GaAlAsSb (R3m) (+3% shear strain between [1-100] and [11-20]) was studied in DFT-PBEsol, where its strain energy per atom equals 2.765 meV atom⁻¹ and its tangential stress equals 1.150 GPa. Within PET-OMAD-S (machine-learned potential), Al5 As2 P3 (#119) (remark: without LO-TO splitting) is found to have an ω_max(Γ) of 452 cm-1. Al1 In4 Sb5 (#82) was studied in SevenNet-0 (machine-learned potential), where its elastic stiffness coefficient c44 equals 14.88 GPa. B2 NiAl (Pm-3m) (-2% uniaxial strain along [111]) was studied in DFT-PBE, where its lattice parameter a equals 2.881 Å, its mass per unit volume equals 5.954 g/cm3, its mean distance to the closest neighbouring atom equals 2.454 Å, its minimum distance from Al to its nearest neighbors equals 2.454 Å, its largest Al–ligand distance in the first coordination shell equals 2.508 Å and its mean transverse strain ε_trans equals 0.406 %. Measurements on unstrained NiAl (B2, Pm-3m) find a density of 5.9 g/cm³ (approximate). Measurements on unstrained NiAl (Pm-3m) find a = 2.88 Å. Mo3Ni (Pm-3m) was studied in EAM (force field), where its bulk modulus B_0 equals 106 GPa. Within DFT-PBE, MgCoO2 (Pmn21) is found to have a ΔE_f of -1.64 eV atom⁻¹. Within revPBE+D3(BJ), Al1 B1 N2 (#164) (remark: doubtful: it relaxed to a cell whose proportions differ from the given one's by over 8%) is found to have an average electron effective mass of 0.63 m_e. Rh2 Si2 Y1 (#139) (under 4 GPa pressure) was studied in DFT-PBEsol, where its lowest optical-branch frequency at the BZ center (negative for an imaginary mode) equals 145.7 cm-1. Within DFT (r2SCAN), B4 In1 N5 (#160) is found to have a mass per unit volume of 4.959 g/cm3, a mean distance to the closest neighbouring atom of 1.637 Å, a lattice parameter a of 2.608 Å and a lattice parameter c of 38.90 Å. Hf1 O8 Sn2 Zr1 (#35) was studied in DFT (LDA), where its average electron effective mass equals 0.43 m_e. Within DFT-PBE, CuAl2-type Zr2Ni (+1% (001) biaxial strain) is found to have a computed energy band gap of 0.00 eV. When unstrained Zr2Ni (I4/mcm) is measured, the band gap is 0 eV (a metal, no gap). Within PET-OMAD-S (machine-learned potential), Nb1 O8 Zr3 (#115) (-2% (001) biaxial strain) is found to have a cell volume per atom of 10.6 A^3/atom. Al2 In1 N4 Y1 (#111) (+1.5% (110) biaxial strain, out-of-plane dimension fixed) was studied in PET-OMAD-S (machine-learned potential), where its strain energy per atom equals 6.494 meV atom⁻¹ and its avg. in-plane stress (+ = tension) equals 5.073 GPa. YNiSn2O7 (Cmme) was studied in PBE+U, where its max. atomic spin moment m_s equals 1.280 μB. Within r²SCAN+rVV10, Cd1 O6 Sn2 Zn1 (#146) (R3-type order, 54% pairs of dissimilar atoms) is found to have a cell volume per atom of 12.1 A^3/atom. S3 Se5 Sn4 (#8) (uniaxial strain ∥ [100]: +1%, transverse dimensions constant) was studied in r²SCAN+D3(BJ) (remark: doubtful), where its harmonic mean of the directional hole effective masses equals 0.744 m_e.